Compound	Symmetry	experiment	Functional	Result
Sn₅In	Cmmm	-	r2SCAN meta-GGA	In 5s projected DOS at the Fermi level (states/eV per In atom) 0.15; In 5p projected DOS at the Fermi level (states/eV per In atom) 0.30; Sn 5s projected DOS at the Fermi level (states/eV per Sn atom) 0.082; Sn 5p projected DOS at the Fermi level (states/eV per Sn atom) 0.45
Bi₄AgF₁₃	I-4	-	r2SCAN meta-GGA	me* in the ab plane 5.9 mₑ; me*[001] 2.0 mₑ
γ-brass Zn₈Au₅	-	volume = 15.32 Å³/atom (diffraction)	r2SCAN meta-GGA	mean atomic volume 15.5 Å³/atom
CuSc₄C₂S	P-6m2	-	r2SCAN meta-GGA	bulk elastic modulus 114 GPa
ReV₂Si	Ama2	-	r2SCAN meta-GGA	ε1 at 633 nm 6.4; Im(ε) at 633 nm 35
VS₂ (vanadium(IV) sulfide)	R3m	-	r2SCAN+rVV10	minimum vanadium–sulfur bond distance d_min 2.36 Å
AgPd₅Mg₂	Pbam	-	r2SCAN meta-GGA	unscreened Drude plasma energy 4.98 eV; lowest principal unscreened plasma frequency 4.91 eV; localized surface plasmon resonance quality factor −ε1/ε2 at 633 nm 0.24; absorptance averaged over the solar spectrum in the opaque limit 36 %; light transmittance τv of a 10 nm layer 27 %; hyperbolic spectral bandwidth Δ(ħω) 0.00 eV
ZnZrS₃O₁₂	R3c	-	r2SCAN meta-GGA	me* in the ab plane 4.6 mₑ; me*[001] 4.1 mₑ